tetragonal CuIn₂AsSe₂ (#119) was studied in r²SCAN+rVV10, where its average volume per atom equals 25.5 Å^3/atom.

A chemically disordered alloy of ZrHfVSi (Zr fraction 0.25) (#129) was studied in r²SCAN, where its average volume per atom equals 15.9 Å^3/atom.

Within r²SCAN+rVV10, monoclinic AuBrCl (#14) is found to have an average volume per atom of 25.4 Å^3/atom.

rhombohedral Sr₂CuAg (#160) was studied in r²SCAN+rVV10, where its average volume per atom equals 33.3 Å^3/atom.

Within r²SCAN, a random alloy of SrAg0.5Rh1.5Ge2 (I4/mmm) is found to have an average volume per atom of 19.6 Å^3/atom.

Within r²SCAN, a chemically disordered alloy of Gd₂Ti₀.₂₅Sn₁.₇₅O₇ (#227) is found to have an average volume per atom of 12.9 Å^3/atom.

Within r²SCAN, delafossite copper indium oxide (#166) is found to have an average volume per atom of 13.7 Å^3/atom. Experimentally, it has a volume of 13.60 Å³/atom (diffraction).

Within r²SCAN+rVV10, monoclinic LaC (#12) is found to have an average volume per atom of 24.8 Å^3/atom.

monoclinic P₂TeS₈ (#12) was studied in r²SCAN+rVV10, where its average volume per atom equals 26.3 Å^3/atom.

Within r²SCAN, a chemically disordered alloy of ZnSn₀.₅Si₀.₅P₂ (#122) is found to have an average volume per atom of 20.7 Å^3/atom.

monoclinic NiTeSe₂ (#4) was studied in r²SCAN+rVV10, where its average volume per atom equals 23.2 Å^3/atom.

Within r²SCAN, a chemically disordered alloy of Sc₀.₇₅Y₀.₂₅Al₃ (#221) is found to have an average volume per atom of 17.6 Å^3/atom.

Within r²SCAN+rVV10, a random alloy of Hg0.867Ti0.133Se (F-43m) is found to have an average volume per atom of 28.7 Å^3/atom.

A random alloy of In0.756Ga0.244As (F-43m) was studied in r²SCAN+rVV10, where its average volume per atom equals 26.7 Å^3/atom.

A random alloy of Ba4Nb1.5Ta0.5O9 (P63/m) was studied in r²SCAN, where its average volume per atom equals 17.7 Å^3/atom.

orthorhombic Ba₂Ag (#62) was studied in r²SCAN+rVV10, where its average volume per atom equals 45.2 Å^3/atom.